| Formula | Space group | System | observed | Functional | Remark | Computed Eg (direct) [eV] |
|---|---|---|---|---|---|---|
| hexagonal Y2AlN3 | P63mc, hexagonal | - | - | PBE0@PBE | - | 4.047 |
| KBiHf2O6 | Fm-3m | - | - | HSEsol | - | 2.025 |
| orthorhombic ZnSi2O5 | Cmcm, orthorhombic | - | - | HSE06@PBE | - | 6.315 |
| rhombohedral Mg2SbCl | R3m, rhombohedral | - | - | HSE06 hybrid DFT | - | 1.308 |
| orthorhombic Tl2Ga2SeTe3 | Fmm2, orthorhombic | (100) plane strained biaxially by +2% | - | HSE06 hybrid DFT | - | 0.797 |
| MgPbO2 | - | sheet, strained +3% along both in-plane axes | - | RPBE | - | 3.040 |
| Al4TeSeS2 | - | sheet | - | B3LYP+D3(BJ)-ATM | - | 2.801 |
| tetragonal HfZrTi2O8 | P422, tetragonal | -1.5% [110] uniaxial strain | - | DFT-LDA | - | 2.855 |
| HfZr3Se8 | Pm | - | - | DFT-LDA | - | 0.479 |
| tetragonal La2MoO6 | I-42m, tetragonal | - | band gap = 3.65 eV (powder, absorption edge from reflection spectrum) | DFT (PBE) | - | 3.647 |
| TiSiC2 | R3m | -1.6% uniaxial strain along [0001] | - | HSE06+D3(BJ) | - | 2.283 |
| rhombohedral In8P7As | R3, rhombohedral | -2.4% [0001] uniaxial strain | - | PBE0@PBE | doubtful: the step to a band edge, which was taken from another method's bands, may not hold here | 0.453 |